At the r2SCAN, from the Fermi surface level, VMn3Co4 (Im-3m) shows a mean plasma frequency of 3.26 eV.
At the r2SCAN level, ordered Zr0.8Ti0.2C (C2/m) shows a ΔEf of -0.95 eV/atom.
At the r2SCAN level, Pd4GaAl4 (P-4c2) shows a volumetric mass density of 6.70 g/cm³, a ΔE vs. competing phases of 260 meV atom⁻¹, a crystal binding energy relative to isolated atoms of 4.30 eV/atom and a N(EF) of 0.32 per eV per atom.
At the HSE06 level, LaYI2Cl4 (C2) shows a total magnetic moment per atom of 0.00 μB/atom.
According to r2SCAN, GaB6 (R-3m) has a total magnetic moment per atom of 0.00 μB/atom.
At the r2SCAN, against HSE06's band edges level, an Ag monovacancy in AgNb3O8 (C2/c) shows an acceptor ionization energy of 0.49 eV and a min(ET − EV, EC − ET) for the deepest defect level of 0.49 eV.
At the r2SCAN level, the (001) WRu2Ir surface (Pmm2) shows a surface energy of 2.95 J/m².
According to r2SCAN, LaSF (P4/nmm) has a mean atomic volume of 19.1 Å³/atom. In experiments on it, the volume is 18.96 Å³/atom (diffraction).
At the r2SCAN level, the (111) TiMoB3 surface (Cmcm) shows a surface energy of 2.91 J/m².
At the r2SCAN level, ordered Mg0.25Zn0.75Te0.25S0.75 (P3m1) shows an electronic part of the relative permittivity at the r²SCAN level of 5.57.
At the r2SCAN+U+rVV10 level, Ba2Ti6O13 (C2/m) shows a B0 of 141 GPa.
At the r2SCAN level, the (010) Cu17AlP9 surface (Pmm2) shows a r²SCAN adsorption energy of H2O of -0.57 eV, a r²SCAN adsorption energy of NH3 of -0.96 eV and an adsorption energy of H2O relative to that of NH3 at the r²SCAN level of 0.39 eV.